Calculated properties

## B2 HfCo (Pm3̄m), (1 1 0) slab, t_film = 6.7 Å
PBE results
work function: 4.03 eV

## tetragonal RuCoAl₂ (P4/mmm), (1 1 0) slab, t_film = 8.2 Å
RPBE results
density of states within about 0.2 eV of the Fermi level: 0.931 states/eV per atom

## cubic Ag₄BrCl₃ (Pm3̄m)
SevenNet-0 (machine-learned potential) results
volume: 23.0 Å³ per atom

## trigonal SrGaGeH (P3m1)
PW91 results
calculated band gap: 0.36 eV

## rhombohedral InGaNAs (R3m), neutral gallium-site vacancy, supercell of 28 atoms
r2SCAN results
density of states within about 0.4 eV of the Fermi level: 0.152 states/eV per atom

## trigonal In₃GaSe₃S (P3m1), phosphorus atom occupying a sulfur lattice site, 1 out of 4
PBE+D3(BJ) results
lattice constant a: 3.947 Å
lattice constant c: 16.27 Å
mean distance from the doped site to its 3 nearest neighbours: 2.512 Å
change in volume per atom: -0.552 %

## trigonal TaWS₃Te (P3m1), chromium atom occupying a tungsten lattice site, 1 out of 4
PBE results
remark: doubtful: it includes the strain energy of another functional's geometry
substitution energy: 0.41 eV

## cubic LiAlF₄ (P4̄3m)
SevenNet-0 (machine-learned potential) results
volume: 12.5 Å³ per atom

## Ni3Ga2Sb2 (C2/m), (001) surface, 10.3 Å film
LDA results
work function: 4.33 eV

## tetragonal NaLiCl₂ (P4/mmm)
PBEsol results
lattice constant a: 3.796 Å
lattice constant c: 5.365 Å
density: 2.166 g/cm³
mean distance to the nearest neighbour: 2.682 Å
shortest distance between two atoms: 2.682 Å

## orthorhombic Fe₃CoPtNi (Amm2), (0 1 0) slab, t_film = 7.4 Å
PBEsol results
net moment: 1.87 μB per atom

## trigonal Co₂TaNb₅S₁₂ (P321)
PET-OMat-S (machine-learned potential) results
bulk modulus: 80 GPa

## marcasite-type OsP₂, (0 1 0) slab, t_film = 17.7 Å
revTPSS results
electron affinity: 4.87 eV

## monoclinic GeSiO₄ (Pc), (0 1 0) slab, t_film = 7.1 Å
WC results
electron affinity: 4.79 eV

## orthorhombic CrTiHfN₃ (Imm2)
MACE-MPA-0 (machine-learned potential) results
volume: 10.0 Å³ per atom

## trigonal TiTaC (P3m1), (112̄0) slab, t_film = 7.6 Å
PBEsol results
work function: 3.43 eV

## monoclinic ScGe₂NbTe₈ (Cm)
LDA results
remark: doubtful: it includes the strain energy of another functional's geometry
energy of formation: -0.38 eV per atom

## trigonal InGaAs₂ (P3m1), neutral antisite gallium on the arsenic sublattice (next to 4 In), 32-atom supercell, elemental reference states
PBEsol results
remark: doubtful
defect formation energy: 1.35 eV

## rhombohedral PbSnSe₂ (R3̄m), (112̄0) slab, t_film = 8.7 Å
LDA results
electron affinity: 4.03 eV

## monoclinic MgCdI₄ (C2/m), 2D slab, 4 ML
PBE+D3(BJ) results
cleavage energy: 0.23 J/m²

## ZrSnS4 (P2/m), sheet, 2 layers
PBE+D3(BJ) results
remark: doubtful: the gap is so narrow that the bands may be inverted
mean electron mass: 0.36 electron masses

## monoclinic ZrTiGe₂Si₂ (C2)
PBEsol results
density of states within about 0.2 eV of the Fermi level: 0.354 states/eV per atom

## rhombohedral ScAlO₃ (R3c), neutral scandium-site vacancy, 40-atom supercell, elemental reference states
PBE results
remark: doubtful: it includes the strain energy of another functional's geometry
defect formation energy: 12.56 eV

## rhombohedral ZnCdGeSiO₆ (R3), aluminum atom occupying a cadmium lattice site, 1 out of 4
r2SCAN results
lattice constant a: 4.946 Å
lattice constant c: 14.28 Å
mean distance from the doped site to its 6 nearest neighbours: 2.051 Å
change in volume per atom: -1.304 %

## orthorhombic HfTe₅ (Cmcm), 2D slab, 2 ML
HSE06 results
remark: doubtful: the step to a band edge, which was taken from another method's bands, may not hold here
calculated band gap: 0.00 eV
expt.: bulk HfTe5 (Cmcm): band gap = 0.02 eV (single crystal, Arrhenius fit of resistance)

## CdI2-type PtSe₂, 2D slab, 1-layer
optB88-vdW results
calculated smallest direct gap: 1.523 eV

## monoclinic Sb₄SeTe₅ (C2/m), (0 1 0) slab, t_film = 4.2 Å
MS2 results
electron affinity: 3.66 eV

## Hf2Te3S3, neutral Hf vacancy (7-fold site) in a sheet, under +1% of biaxial strain in its plane, 32-atom cell, from the pure elements
r2SCAN results
defect formation energy: 5.08 eV

## monoclinic HfTiV₂Si₈ (Cm)
PBEsol results
density of states within about 0.4 eV of the Fermi level: 0.514 states/eV per atom

## monoclinic Ni₂Cu₃Al₅ (Cm), (0 1 0) slab, t_film = 4.0 Å
PBEsol results
work function: 4.61 eV

## NiB (Cmcm), (001) surface, 7.5 Å film
PBEsol results
work function: 5.28 eV

## rutile GeO2 (P42/mnm), (100) surface, 11.2 Å film
LAK results
ionization potential: 8.95 eV